Simulation summary

Ruddlesden-Popper Sr2TiO4 [I4/mmm] | B3LYP | calculated band gap 3.79 eV [measured: optical gap = 3.46 eV (from a Tauc plot for an indirect gap, at an unstated temperature, by diffuse reflectance, on a powder)]
galena (PbS) [Fm-3m], +1.5% uniaxial strain along [001] | PBEsol | calculated band gap 0.25 eV [measured: unstrained PbS (Fm-3m): band gap = 0.41 eV (bulk)]
vanadium(III) oxyfluoride [R-3m, #166] | PBEsol | calculated band gap 0.80 eV
Pt3S2Se4 [C2/m, #12], ordered C2/m structure with 39% unlike-atom pairs | PBE+D3(BJ) | calculated band gap 0.00 eV
yttrium niobate [P2/c, #13], Pc starting geometry | PBE | calculated band gap 3.41 eV [measured: YNbO4 (C2/c): optical gap = 4.4 eV (luminescence excitation spectrum)]
Sn9Ge3O16 [C222] | PBE0 | calculated band gap 2.92 eV
lutetium tantalate [P-4m2, #115] | AM05 | calculated band gap 2.11 eV
copper chromium disulfide [R3m, #160], (0001) biaxial strain, ε = +1% | HSE06 | calculated band gap 1.11 eV [measured: CuCrS2 (R3m): band gap = 0.83 eV (nanostructure, UV-vis-NIR absorption)]
Zr2Ga6C [Fm-3m] | r2SCAN+SOC | calculated band gap 0.00 eV
hexagonal potassium antimonide | GW (G0W0@PBE) | calculated band gap 0.75 eV [measured: band gap = 1.1 eV (α)]
SnSi3C2Ge2 [Pm] | rev-vdW-DF2 | calculated band gap 0.00 eV
KBiF6 [P42/mcm], at 8 GPa | PBEsol+D3(BJ) | calculated band gap 3.13 eV
SSe5Sn3, atomically thin sheet | r2SCAN+rVV10 | calculated band gap 1.17 eV
AlGaIn2P4 [P-4m2, #115], (001) biaxial strain, ε = +0.5% | LDA | calculated band gap 1.09 eV [measured: unstrained Al0.25Ga0.25In0.5P (alloy, F-43m): band gap = 2.25 eV (disordered alloy, at direct-indirect crossover composition)]
Bi6Cd4ClI [C2, #5] | HSE06 | calculated band gap 0.79 eV
orthorhombic antimony(III) oxide [Pccn, #56] | HSE06@PBE | calculated band gap 2.80 eV [measured: optical gap = 3.3 eV (orthorhombic)]
germanium monosulfide [R3m, #160], +1% [0001] uniaxial strain | WC | calculated band gap 0.29 eV [measured: unstrained GeS (orthorhombic): band gap = 1.6 eV (indirect)]
wurtzite indium(III) antimonide | PBE0 (remark: doubtful: differences from other cells or methods may come from unequal k-meshes, smearings or other settings) | calculated band gap 1.36 eV [measured: InSb (cubic, F-43m): band gap = 0.18 eV (300 K)]
magnesium metastannate [Pm-3m, #221] | PBEsol0 | calculated band gap 3.00 eV [measured: MgSnO3 (phase not stated): optical gap = 3.38 eV (film, direct allowed, spray-deposited from 1:1 Mg:Sn solution, annealed at 500 C, Tauc plot)]
Co3Mn3Pt2 [P4mm, #99], (001) biaxial strain, ε = -1% | PBE (remark: not the ground state) | calculated band gap 0.00 eV
lithium gallium oxide [Pna21, #33] | PBE0@PBE | calculated band gap 5.58 eV [measured: band gap = 5.6 eV (powder, optical band gap)]
CuMgSb2Sr [P3m1, #156] | LDA | calculated band gap 0.00 eV
PtPdAu2 [P2/m] | rev-vdW-DF2 | calculated band gap 0.00 eV
O5SbTa [P2/m, #10] | PBE | calculated band gap 0.90 eV